Calculated properties

orthorhombic ordered Zr$_{0.75}$Ti$_{0.25}$N (space group #47) by DFT (PBEsol) → calculated E$_g$ 0.0 eV
hexagonal Pt$_2$Si (space group #194), P = 3 GPa by DFT (PBE) → unit cell dimension a 4.078 Å, crystal density 15.51 g/cm^3, mean nearest-neighbor separation 2.510 Å, avg. 1NN shell distance (Pt site) 2.812 Å; vs measured: Pt2Si (α, ZrH2 type, I4/mmm) at ambient pressure: density 15.196 g/cm³ (at 34 at.% Si, X-ray density)
orthorhombic Ta$_5$Fe$_2$Co$_3$C$_5$ (space group #59) by DFT (PBE) → unit cell dimension a 3.224 Å, unit-cell parameter b 16.68 Å, unit-cell edge length c 5.814 Å
Al, face-centered cubic starting structure by DFT (LDA) → C$_{44}$ 32.23 GPa; vs measured: C44 28 GPa (single crystal, 300 K)
La2ScAlO6 (space group P4/mmm) by DFT (PBE) → heat of formation -3.3 eV/atom
orthorhombic HfNbN$_2$ (space group #74) by DFT (PBEsol) → cell volume per atom 11 Å3/atom
Sn3Ge4Si3 (space group Cm) by PET-MAD-S 1.6 (machine-learned potential) → lowest q = 0 optical phonon frequency ν$_{opt}$ (minus sign if imaginary) 57.46 cm-1
rhombohedral KO$_3$Br (space group #160) by PET-OMAD-S (machine-learned potential) → cell volume per atom 17 Å3/atom; vs measured: volume 16.95 Å³/atom (diffraction)